DFT results

LaPd2Al (space group Pmmn) by HSE06 hybrid DFT → calculated band gap 0.0 eV
Na2In3Br5 (space group C2/m) by HSE06 hybrid DFT → calculated band gap 2.5 eV
VNb3CN3 (space group P3m1) by BLYP → calculated band gap 0.0 eV
Zr2TiRh9 (space group P-3m1) by optB86b-vdW → calculated band gap 0.0 eV
molybdenum diphosphide (space group Cmc2_1), uniaxially strained by -1.5% along [100], zero transverse strain by HSE06 hybrid DFT → calculated band gap 0.0 eV [experiment: unstrained MoP2 (orthorhombic Cmc21): band gap 0 eV (metallic, no gap)]
CaMgAgAu (space group Cm) by r2SCAN meta-GGA → calculated band gap 0.0 eV
hcp Al (space group P63/mmc), +0.8% uniaxial strain along [0001] by GW (G0W0 from PBEsol) → calculated band gap 0.0 eV [experiment: unstrained Al (Fm-3m): band gap 0 eV (a metal, no gap)]
zinc telluride (space group P6_422) by HSE06 hybrid DFT → calculated band gap 1.3 eV [experiment: ZnTe (phase not stated): band gap 2.25 eV (direct, mainly room-temperature values)]
CsF2 (space group I4/mmm), [110]–[001] shear strain: +3.6% by AM05 → calculated band gap 0.0 eV
MgZnSn2As4 (space group I-4), with the lattice vectors of MgCdSn2As4 by r²SCANh → calculated band gap 0.7 eV
Ti3Cu (space group Pm-3n) by vdW-DF-cx → calculated band gap 0.0 eV
CdIn4P4Se (space group R3m) by GW (G0W0 from r²SCAN) → calculated band gap 1.2 eV